Calculated properties

DFT (LDA) predicts that Cd2SiGeP3As in P1, no. 1 has a ΔE_f of -0.1 eV/atom.

TM predicts that orthorhombic germanium selenide (+1.5% strain applied along the [010] axis) (remark: doubtful) has a hole effective mass (harmonic mean over directions) of 0.409 m_0.

DFT-PBEsol gives Ga5Al3Sb8 (gallium aluminum antimonide) in R3m, no. 160 (remark: doubtful: the gap is so narrow that the bands may be inverted) a hole effective mass (harmonic mean over directions) of 0.066 m_0.

SevenNet-l3i5 (machine-learned potential) gives BiRhF6 (bismuth rhodium fluoride) in R-3, no. 148 a ΔE_f of -2.0 eV/atom.

PET-OMat-S (machine-learned potential) gives intermetallic Y2Mn3CoGa4 in P-4m2, no. 115 (remark: not the ground state) a V/N of 17 A^3/atom.

r2SCAN+rVV10 gives InB4P3Sb2 in R3m, no. 160 a reflectance at 589 nm of 32.83 %, an optical constant n at 589 nm of 3.676, an extinction coefficient at 589 nm of 0.153, an optical constant n at 193 nm of 1.844 and an extinction coefficient at 193 nm of 2.947.

hybrid DFT (HSE06) predicts that CaAg6Sn2 in P4/mmm has a V/N of 22 A^3/atom.

r2SCAN+D4 predicts that C6H5BrN2 in P-1, no. 2 (under an applied pressure of 2 GPa) (remark: doubtful) has a hole effective mass (harmonic mean over directions) of 6.684 m_0.

DFT-PBEsol predicts that CsRb2AsO4 in I-42m has a ΔE_f of -1.7 eV/atom.

hybrid DFT (HSE06) predicts that YbPt3B2 in P6/mmm has a near-Fermi-level density of states (DOS, window half-width ≈ 0.2 eV) of 0.197 states/eV per atom.

DFT-PBEsol predicts that gamma-MnS in P63mc (spins parallel) has a V/N of 21 A^3/atom. In the lab, MnS (F-43m) shows a volume of 21.95 Å³/atom (diffraction).

DFT-PBEsol gives CdCu2GeS2Se2 in C2, no. 5 a V/N of 21 A^3/atom.

hybrid DFT (HSE06) predicts that stannite-type HgCu2GeS4 (under biaxial strain of +1% in the (100) plane) has a V/N of 20 A^3/atom. Experimentally, unstrained HgCu2GeS4 (I-42m) has a volume of 19.84 Å³/atom (diffraction).

MS1 predicts that intermetallic Ti6CrCo5 in Cmmm, no. 65 has a near-Fermi-level density of states (DOS, window half-width ≈ 0.4 eV) of 0.558 states/eV per atom, a spin polarisation near the Fermi level of 47.60 % and a largest single-site spin moment (m_max) of 1.270 Bohr magnetons.

PBEsol+DMFT predicts that AgCuBr6 (silver copper bromide) in R-3, no. 148 has a long-time d-shell moment in the paramagnet (maximum over sites) of 0.002 Bohr magnetons, a max. instantaneous d moment of 0.265 Bohr magnetons and a quasiparticle mass enhancement 1/Z of 1.000.

AM05 gives MoSiC2 in P-4m2, no. 115 (under an applied pressure of 7.5 GPa) a V/N of 11 A^3/atom.